Simulation summary

In experiments on HgTe (F-43m) at ambient pressure, the band gap is 0 eV (a semimetal, at an unstated temperature). Calculations on coloradoite (HgTe) (at p = 2 GPa) with DFT-HSE06 yield a calculated bandgap energy of 0.00 eV.
With DFT-r2SCAN, we obtain for LaAsTe (space group Pnma) a calculated bandgap energy of 0.23 eV.
Calculations on InGaAl₂Se₆ (space group R3) with HSE06@PBE (remark: doubtful: the step to a band edge, which was taken from another method's bands, may not hold here) yield a calculated bandgap energy of 0.96 eV.
With DFT-PBEsol, we obtain for 4H-Ge (applied [1-100]–[11-20] shear of +5.4%) a calculated bandgap energy of 0.00 eV.
With DFT (LDA), we obtain for Y3In3AlGaN8 (space group Cm) (-1.2% uniaxial strain along [001]) a calculated bandgap energy of 1.21 eV.
As measured, CdSe (P63mc) has a band gap of 1.74 eV (hexagonal). With PBE+D3, we obtain for wurtzite CdSe (space group P6₃mc) a calculated bandgap energy of 0.80 eV.
Experiment gives WS2 (layered hexagonal) at ambient pressure a band gap of 1.35 eV (indirect, bulk). With DFT-r2SCAN, we obtain for WS₂ (space group Pa-3) (at p = 0.5 GPa) a calculated bandgap energy of 0.00 eV.
Calculations on Cd₂SnGeAs₄ (space group Fmm2) with DFT-r2SCAN yield a calculated bandgap energy of 0.00 eV.
Calculations on GeSb2S4 (space group R3m) with DFT-HSE06 (remark: doubtful: the step to a band edge, which was taken from another method's bands, may not hold here) yield a calculated bandgap energy of 0.26 eV.
Calculations on Be3CdO4 (space group Pm) (+3% biaxial strain in the (001) plane, other dimensions held) with HSE06@PBE (remark: doubtful: the step to a band edge, which was taken from another method's bands, may not hold here) yield a calculated bandgap energy of 3.27 eV.
With DFT-PBE, we obtain for MgZn4S4Se (space group R3m) a calculated bandgap energy of 1.71 eV.
Experimentally, WSe2 (P63/mmc) has a band gap of 1.2 eV (n-type). With DFT-PBEsol, we obtain for 2H-WSe₂ a calculated bandgap energy of 0.83 eV.
With DFT-r2SCAN, we obtain for a nanosheet of MgGeSe₃ (with the lattice vectors of CdGeSe₃) a calculated bandgap energy of 0.00 eV.
Calculations on Pt₂S₃Se (space group P3m1) with DFT-r2SCAN yield a calculated bandgap energy of 0.68 eV.
Experiment gives Mo0.5W0.5Se2 (monolayer, P63/mmc) an optical gap of 1.65 eV (monolayer, 12 K, photoluminescence). With DFT (LDA), we obtain for WMoSe4 (space group P-6m2) (+1.5% biaxial strain in the (0001) plane, other dimensions held) a calculated bandgap energy of 0.75 eV.
Calculations on GeSi2O6 (space group C2) (+3% uniaxial strain along [100]) with GW (G0W0 from PBE) yield a calculated bandgap energy of 7.59 eV.